## Rb2FeVO5 [P21, no. 4]
r2SCAN meta-GGA results
ΔHf: -2.23 eV/atom

## Ca2Mn2NiSi3 [P4/nmm]
r2SCAN meta-GGA results
highest magnetic moment on any atom: 3.55 μ_B
magnetization: 0.00 T
magnitude of the spin polarization at the Fermi level: 0.0 %
ferromagnetic stabilization energy relative to the lowest competing magnetic order: -220 meV per magnetic atom

## RbCrCl3 [C2/c, no. 15]
r²SCAN+U results
highest magnetic moment on any atom: 3.43 μ_B
magnetization: 0.00 T
ferromagnetic stabilization energy relative to the lowest competing magnetic order: -32 meV per magnetic atom

## MnP2O5F2 [C2, no. 5]
r²SCAN+U results
theoretical density: 2.81 g cm⁻³
ΔE vs. competing phases: 24 meV atom⁻¹

## Cs4Zn2TeS3 [Cm]
r²SCAN+rVV10 results
theoretical density: 4.34 g cm⁻³
ΔE vs. competing phases: 17 meV atom⁻¹
cohesive energy: 3.04 eV/atom

## K4CaMo2S6 [C2, no. 5]
r2SCAN meta-GGA results
net magnetic moment μ: 0.00 Bohr magnetons per atom

## MnVO4 [I41md]
r²SCAN+rVV10 results
cell volume per atom: 9.5 A^3/atom

## ScTi8Cl18 [P1, no. 1]
r²SCAN+U+rVV10 results
net magnetic moment μ: 0.04 Bohr magnetons per atom

## La3Mo4O16F [P-1]
r²SCAN+rVV10 results
net magnetic moment μ: 0.00 Bohr magnetons per atom

## scheelite-type UGeO4
r²SCAN+U results
cell volume per atom: 12.2 A^3/atom
observed: volume 12.09 Å³/atom (diffraction)

## Bi4O7 [P-1, no. 2]
r2SCAN meta-GGA results
ΔHf: -1.20 eV/atom

## Y3TlN [Pm-3m, no. 221]
DFT (PBE) results
net magnetic moment μ: 0.00 Bohr magnetons per atom

## Rb4LiAlO4 [I222, no. 23]
HSE06 hybrid DFT results
theoretical VBM–CBM gap: 4.32 eV

## NaCuTiSe3 [Cmcm, no. 63]
r2SCAN meta-GGA results
net magnetic moment μ: 0.01 Bohr magnetons per atom

## LaFeO3 [P31c, no. 159]
r²SCAN+U results
cell volume per atom: 12.8 A^3/atom
observed: LaFeO3 (Pnma): volume 12.10 Å³/atom (50 K, diffraction)

## NiMnS2 [P-3m1, no. 164]
HSE06 hybrid DFT results
ΔHf: -0.97 eV/atom

## ScFeGa4Al [P4/mmm, no. 123]
r2SCAN meta-GGA results
ΔHf: -0.35 eV/atom

## Ba2LaAuO6 [C2/m, no. 12]
r2SCAN meta-GGA results
theoretical density: 7.39 g cm⁻³

## BeZrN2 [I-42d, no. 122]
HSE06 hybrid DFT results
theoretical VBM–CBM gap: 2.08 eV

## Cs2AgGdBr6 [Fm-3m]
r2SCAN meta-GGA results
ΔHf: -1.82 eV/atom

## NaMg2Pt [Fm-3m, no. 225]
r2SCAN meta-GGA results
incompressibility: 67 GPa

## Ba2SeBr3 [P-1]
rev-vdW-DF2 results
theoretical density: 4.76 g cm⁻³
ΔE vs. competing phases: 23 meV atom⁻¹

## CaNi(SeO3)2 [C2/c], transition: Néel
r²SCAN+U fit to orders results
Curie-Weiss temperature from energy mapping: 0.0 K

## Mn2WF7 [C2, no. 5]
r²SCAN+U results
theoretical minimum vertical gap between the valence and conduction bands: 3.64 eV